Formula & Symmetry & Theory & Mean atomic volume [Å³/atom] & observed \\
\hline
ZrTi$_2$VSi$_4$ & Pmmm & PET-OMat-S (machine-learned potential) & 15.1 & - \\
Ca$_2$ZrTiO$_6$ & I4/m & DFT-PBE & 12.4 & - \\
Sc$_3$In$_5$BAl$_3$N$_{12}$ & P31m & PET-OMat-S (machine-learned potential) & 13.2 & - \\
tetragonal SiS2 & I-42d & PW91 & 23.0 & volume = 21.34 Å³/atom (diffraction) \\
HfZrTi$_3$N$_5$ & Imm2 & DFT-PBEsol & 10.3 & - \\
hcp terbium metal & - & PET-OMat-S (machine-learned potential) & 32.5 & volume = 31.97 Å³/atom (diffraction) \\
MoNiSi & F$\bar{4}$3m & DFT-PBE & 14.7 & - \\
C14 ZrOs$_2$ & - & DFT-PBEsol & 16.5 & volume = 16.57 Å³/atom (diffraction) \\
La$_4$SO$_3$Te$_2$ & C222 & DFT-PBEsol & 23.5 & - \\
Cd$_5$HgSe$_3$Te$_3$ & Cm & Stillinger-Weber (force field) & 30.8 & - \\
Cd2PI & P3m1 & DFT-PBEsol & 31.0 & - \\
CuNi3Al4 & Im-3m & EAM (force field) & 13.4 & - \\